Calculated properties

DFT-r2SCAN gives Y3Ga9Al2(001) surface [Immm] a non-dissociative NH3 adsorption energy with the r2SCAN functional of -1.08 eV. DFT-r2SCAN gives CaNi4Ga2(310) surface [P4_2/mnm] a non-dissociative N2 adsorption energy with the r2SCAN functional of -1.27 eV. r²SCANh gives Sr15PdGe16O48 [Imm2] (remark: the magnetic order is undecided) a magnetic moment of 0.0 Bohr magnetons per atom. DFT-r2SCAN predicts that V20PdSi4C7(102) surface [Cmm2] has a γ_surf of 2.6 J m⁻². DFT-HSE06 gives RbInMo2O8 [P-3m1] a formation enthalpy of -2.0 eV atom⁻¹. r²SCAN+U gives FeTiSn(PO4)3 [R3c] a largest atomic magnetic moment of 3.98 Bohr magnetons, a net magnetization of 0.00 T and an energetic preference for ferromagnetism over the lowest-lying alternative ordering of -17.1 meV per magnetic atom. r²SCAN+rVV10 gives Mg2CdTeSe2(10-10) surface [P3m1] a γ_surf of 0.6 J m⁻². r²SCAN+rVV10 predicts that TmGaTe2 [R-3m] (remark: 4f levels left out) has a calculated bandgap energy of 0.0 eV. r²SCAN+rVV10 predicts that InSbTe3 [P2_1/m] (elements: metals) has a formation energy E_f of the most favorable swap defect between two different elements of -0.05 eV. DFT-r2SCAN gives Ba2GaSnN [P2_1/m] a modulus of elasticity in shear of 24 GPa and an E-modulus of 60 GPa. DFT-r2SCAN gives the (101) surface of HoNi5Zn7 [Imm2] (no spin) a γ_surf of 1.6 J m⁻². DFT-r2SCAN gives LaRhHg2 [Cmcm] a formation enthalpy of -0.6 eV atom⁻¹. r²SCAN+rVV10 predicts that SiBr3F [Pnma] has a separation between the self-trapped electron level and the bottom of the conduction band of 2.70 eV, an electron self-trapping energy of 1.01 eV and a self-trapping energy E_ST of an electron polaron on a metal or metalloid atom of 1.01 eV. DFT-r2SCAN gives Nb2Al3 [Fdd2] a mass density of 5.45 g/cm³, a decomposition energy ΔE_d (compound minus competing phases) of 60 meV per atom, an E_coh per atom of 5.10 eV atom⁻¹ and a Fermi-level density of states of 0.53 per eV per atom. r²SCANh predicts that a neutral N monovacancy in sinoite (Si2ON2) (N-rich regime) has a formation energy of 6.0 eV. the study of a defect (r²SCAN, against HSE06's band edges) predicts that interstitial Li in Mg9Si5 [P63/m] has a defect formation energy at mid-gap under the most favorable growth conditions of 0.96 eV and an interstitial formation energy at mid-gap (elemental reference) of 0.54 eV. DFT-r2SCAN predicts that monoclinic InVO4 [C2/m] has an average volume per atom of 14 Å3/atom. When InVO4 (Cmcm) is measured, the volume is 13.53 Å³/atom (diffraction). DFT-r2SCAN gives the (31-1) surface of Ni3SiB [C2/m] (no spin) a γ_surf of 1.5 J m⁻². DFT-r2SCAN predicts that a dilute Ti impurity in Co3Pd [P6_3/mmc] has a dissolution energy of titanium of -0.90 eV, a solution energy of Ti at the solubility limit of 2.02 eV and a change in supercell volume due to one Ti atom of 4.5 Å³. DFT-r2SCAN predicts that SrY15Au16 [Fm-3m] has a mass density of 10.19 g/cm³, a decomposition energy ΔE_d (compound minus competing phases) of 46 meV per atom, an E_coh per atom of 4.60 eV atom⁻¹ and a Fermi-level density of states of 0.52 per eV per atom. DFT-r2SCAN gives Mg2ZnSeS2 [Cmc2_1] an ε_elec from r2SCAN of 4.45. r²SCAN+rVV10 gives Ba2CdTeO6 [Fm-3m] a bulk modulus of 131 GPa. r²SCAN+rVV10 gives Pd3Se4 [C2/m] a modulus of elasticity in shear of 26 GPa and an E-modulus of 70 GPa. r²SCAN+rVV10 gives ThCu4Al8 [I4/mmm] a mass density of 5.86 g/cm³, a decomposition energy ΔE_d (compound minus competing phases) of 6 meV per atom, an E_coh per atom of 4.36 eV atom⁻¹ and a Fermi-level density of states of 0.36 per eV per atom. DFT-r2SCAN predicts that an interstitial Ni atom in Th4Pd15Zn [P4/mmm] (remark: with the framework broken) has a binding energy of a single interstitial Ni atom of -1.26 eV. HSEsol predicts that Cd16Zn16Se31S [Imm2] has a magnetic moment of 0.0 Bohr magnetons per atom. DFT-r2SCAN gives LaNiAs2 [I-4m2] a mass density of 7.03 g/cm³, a decomposition energy ΔE_d (compound minus competing phases) of 41 meV per atom, an E_coh per atom of 4.60 eV atom⁻¹ and a Fermi-level density of states of 0.41 per eV per atom. DFT-r2SCAN gives Sc2Zr3N4 [C2/m] a mass density of 5.87 g/cm³, a decomposition energy ΔE_d (compound minus competing phases) of 57 meV per atom, an E_coh per atom of 6.75 eV atom⁻¹ and a Fermi-level density of states of 0.36 per eV per atom. DFT-r2SCAN predicts that Ta3C [C2/m] has a calculated bandgap energy of 0.0 eV. derived from a search for surface states (r²SCAN) predicts that TlSrVO4 [P2_12_12_1] has a fraction of the bulk semilocal band gap retained at the surface of 97 %. DFT-r2SCAN gives Ag4(SO4)Te [P2_13] an average volume per atom of 17 Å3/atom. r²SCAN+rVV10 predicts that Ba2PdSi [R3m] has a magnetic moment of 0.0 Bohr magnetons per atom.